Formula; Symmetry; Case; Method; Remark; Result; measured
HfWS2Te2; Cm; -; rev-vdW-DF2; -; volume 23.3 Å³/atom; -
Sr-La-Ni compound SrLa₂Ni₉; R-3m; neutral point defect Sr_La, 36-atom simulation cell, with respect to the elemental phases; GGA-PBEsol; -; formation energy E_f 1.22 eV; -
Cr2Pd9Sb; P4/mmm; neutral Pd vacancy (site 2 of 4), 24-atom cell, from the pure elements; PET-OMat-S (machine-learned potential); -; formation energy E_f 1.62 eV; -
Y₃Zn₂Si₄ (yttrium zinc silicide); C2/m; neutral point defect Zn_Si (next to 1 Si and 2 Zn), 27-atom supercell; GGA-PBEsol; -; density of states within about 0.4 eV of the Fermi energy 0.357 states/eV per atom; -
SrSn2Ge2; P-3m1; (11-20) surface, 9.6 Å film; PET-MAD-S 1.6 (machine-learned potential); -; γ_surf 0.49 J/m²; -
β-gallium(II) sulfide; -; point defect C_Ga, x_C = 6.25%; r²SCAN+D3(BJ); -; "lattice parameter a 3.559 Å; lattice parameter c 15.32 Å; avg. dopant–NN distance (4 neighbors) 1.986 Å; change in average atomic volume -2.342 %"; -
Ba-Mg-In compound Ba₃Mg₂In₇; R-3m; -; HSE03; -; density of states within about 0.4 eV of the Fermi energy 0.420 states/eV per atom; -
Ba-Pt-Cu compound BaPt₃Cu₂; P6/mmm; neutral point defect Hᵢ, 36-atom supercell; r²SCAN; -; density of states within about 0.4 eV of the Fermi energy 0.446 states/eV per atom; -
KTaO3; C2/m; Ti substituting for Ta (5-fold site), 25% Ti; r²SCAN; -; "calculated maximum bandgap in the neighbourhood of the Fermi energy 3.566 eV; calculated energy of the lowest unoccupied state relative to the highest occupied state 0.415 eV"; undoped KTaO3 (Pm-3m): band gap = 3.55 eV (295 K, spectroscopic ellipsometry)
Ga4AlP3Sb2; Cm; (010) surface, 4.0 Å film; HSE; -; γ_surf 0.52 J/m²; -
MgCu2In; Fm-3m; (110) surface, 11.1 Å film; GGA-PBEsol; -; electron work function 4.22 eV; -
Y3CoTe; P21/m; (010) surface, 7.8 Å film; PET-OMat-S (machine-learned potential); -; γ_surf 0.83 J/m²; -
Ti₃AlC (titanium aluminum carbide); R-3m; point defect Ni_Al, 1 in every 7 substituted; r²SCAN+rVV10; -; density of states within about 0.4 eV of the Fermi energy 0.626 states/eV per atom; -
La-Pt-Au-Al compound LaPtAuAl₂; P4/nmm; (100) surface, film thickness 4.4 Å; GAM; doubtful: it includes the strain energy of another functional's geometry; γ_surf 1.16 J/m²; -
Mg-Rh-Pt-In compound Mg₃RhPt₂In₃; P-62m; (10-10) surface, film thickness 20.0 Å; HSE12; -; calculated bandgap energy 0.00 eV; -
TaPd5Zn4; P4/mmm; -; r²SCAN; -; "lattice parameter a 2.858 Å; lattice parameter c 17.57 Å"; -
BaTaO₃ (barium tantalum oxide); Pm-3m; -; HSE; -; calculated bandgap energy 0.00 eV; -
In3Se2S; P3m1; P substituting for Se (site 1 of 4), 1 in 12; HSE06+D3(BJ); -; "calculated maximum bandgap in the neighbourhood of the Fermi energy 0.765 eV; calculated energy of the lowest unoccupied state relative to the highest occupied state 0.103 eV; net magnetic moment of the simulation cell (spin only) 1 μB; max. atomic spin moment m_s 0.323 μB"; -
Ta5Nb2N7; P-6m2; V substituting for Nb, 12.5% V; rev-vdW-DF2; -; calculated energy of the lowest unoccupied state relative to the highest occupied state 0.000 eV; -
TiSnPt₂Se₈ (titanium tin platinum selenide); Cm; nanosheet, N = 3 layers; rVV10; -; calculated E_g^dir 0.480 eV; -
Zr-Au-Sn compound Zr₆AuSn₂; P31m; neutral point defect Sn_Zr (4-fold site), 27-atom supercell; rMS-RPBEl; -; density of states within about 0.4 eV of the Fermi energy 0.849 states/eV per atom; -
HfCoAl5; P4/mmm; neutral Co vacancy, 28-atom cell, from the pure elements; vdW-DF-cx; doubtful: it includes the strain energy of another functional's geometry; formation energy E_f 2.15 eV; -
Cd2Zn2S3Se; Amm2; neutral Se vacancy, 32-atom cell; HISS; -; "calculated maximum bandgap in the neighbourhood of the Fermi energy 2.365 eV; calculated energy of the lowest unoccupied state relative to the highest occupied state 2.365 eV"; -
V-Ir compound VIr₂; I4₁/amd; (001) surface, film thickness 5.8 Å; r²SCAN; -; "average nearest-neighbor distance 2.659 Å; z_max − z_min of the slab's atomic positions 3.767 Å; smallest interatomic separation 2.654 Å"; -